First-principles data

titanium dioxide (TiO₂) in P3₁21 | MACE-MPA-0 (machine-learned potential) | mean atomic volume 19.7 Å³ per atom; vs expt.: TiO2 (P42/mnm): volume = 10.39 Å³/atom (300 K, diffraction)
HgY in Pm3̄m, biaxially strained by +2% in the (001) plane, cell otherwise fixed | DFT (r2SCAN) | electronic density of states near the Fermi level (within about 0.2 eV) 0.760 states/eV per atom | average band velocity magnitude at EF 4.890 10⁵ m/s | strain energy 9.745 meV/atom | average of the two in-plane principal stresses (tension taken as positive) 2.933 GPa
PtPdNi2Ge4 in Pm, -2% biaxial strain in the (001) plane | DFT (PBEsol) | mean atomic volume 14.4 Å³ per atom
AgCdPO₄ in Cmcm | DFT (PBEsol) | mean atomic volume 12.4 Å³ per atom